Simulation summary

PBE predicts that MgCu2 (space group Fd-3m) (at 5 GPa) has an average volume per atom of 14 Å³ per atom. As measured, MgCu2 (Fd-3m) at ambient pressure has a volume of 14.42 Å³/atom (diffraction).
r2SCAN+rVV10 predicts that trigonal tellurium (space group P3121) has an average volume per atom of 34 Å³ per atom. When it is measured, the volume is 33.77 Å³/atom (diffraction).